First-principles data

formula	space group	system	method	result	experiment
Pb4Cd2Se3S3	Pmmn	2 + 2 superlattice	DFT-r2SCAN	formation enthalpy -0.66 eV atom⁻¹	-
Ba$_2$Ag$_4$Zn$_2$SiGe	Pmm2	(1,1) superlattice	M11-L	calculated E$_g$ 0.00 eV	-
Au$_2$Ga	I4/mmm	-	AM05	DOS within ~0.4 eV of E$_F$ 0.293 states/eV per atom	-
B4 magnesium oxide	-	-	optB86b-vdW	volume 11.9 Å^3/atom	MgO (Fm-3m): volume 9.34 Å³/atom (diffraction)